Computed values

| crystal | symmetry | system | theory | remark | magnetic moment per atom [Bohr magnetons per atom] | experimental value |
|---|---|---|---|---|---|---|
| Cr$_{5}$NiTe$_{8}$ | P2/m | biaxial ε$_{∥}$ = -1.5%, (001) plane | r²SCAN | - | 1.1 | - |
| HfNi$_{7}$ | P$\bar{6}$m2 | - | LDA | - | 0.2 | - |
| NiPd$_{4}$In | Cmmm | - | HISS | doubtful: it relaxed to a cell whose proportions differ from the given one's by over 8% | 0.2 | - |
| Cr$_{2}$VNb$_{2}$N$_{5}$ | P1 | P1 site ordering | r²SCAN | doubtful: the cells may be in different spin or electronic states, so their differences needn't come from the stated change | 0.5 | - |
| Fe$_{3}$IrSi$_{4}$ | R3 | - | rMS-RPBEl | - | 0.3 | - |
| Fe$_{6}$SiC$_{2}$F$_{6}$ | P$\bar{3}$1m | - | r2SCAN+rVV10 | - | 1.3 | - |
| Au$_{4}$MnTe$_{4}$ | I$\bar{4}$2m | - | HSE06 | - | 0.5 | - |
| L10 FePt | P4/mmm | - | LDA | - | 1.5 | net moment = 1.7 μB/atom |
| Ti2Si2O7 | C2/m | +0.75% uniaxial strain along [010] | r²SCAN | doubtful: it relaxed to a cell whose proportions differ from the given one's by over 8% | 0.2 | - |
| AgNaMnTe$_{2}$ | F222 | - | GAM | - | 0.0 | - |
| Cs$_{2}$NaFeClF$_{5}$ | I4mm | - | r²SCAN | - | 0.5 | - |
| Fe$_{2}$YO | Imma | - | PBEsol | - | 0.2 | - |